Calculated properties

AlIn3Sb3As (Pm, no. 6), uniaxially strained by +3.6% along [010] / MACE-MPA-0 (machine-learned potential) / strain energy 6.376 meV per atom / σ (uniaxial, tension positive) 1.717 GPa
zinc-blende GaAs / RPBE / cell volume per atom 24.7 Å3/atom [experimental value: volume 22.59 Å³/atom (diffraction)]
hexagonal AlYO3 / optB88-vdW / total-energy difference E − E_Pm-3m -25.73 meV per atom
Co9Mo (P-6m2, no. 187) / PET-OMat-S (machine-learned potential) / B0 188 GPa
Ta2B (I4/mcm) / DFT (PBEsol) / DOS within ~0.2 eV of EF 0.465 states/eV per atom
RuOS (Pmn2_1, no. 31) / DFT (PBEsol) (remark: without LO-TO splitting) / highest Γ-point phonon frequency 581 cm-1
CaCH2S3Cl (C2/m) / SevenNet-0 (machine-learned potential) (remark: doubtful: it relaxed to a cell whose proportions differ from the given one's by over 8%) / cell volume per atom 19.7 Å3/atom
YLaO3 (P-3m1, no. 164), (0001) in-plane biaxial strain of -1.5% / PBE0@PBE / theoretical minimum direct energy gap 6.569 eV
SnGe3SSe2Te (Pmm2) / RPBE (remark: doubtful: it includes the strain energy of another functional's geometry) / formation energy per atom -0.12 eV atom⁻¹
Pb3LiCs2I9 (P-3m1, no. 164) / DFT (PBE) / electron effective mass 0.19 mₑ
Al2PAs (R3m, no. 160) / PBE+D4 / electron effective mass 0.31 mₑ
Al6Co2RhRu3 (Cmmm, no. 65), (001) in-plane biaxial strain of -0.8% / DFT (PBEsol) / cell volume per atom 12.5 Å3/atom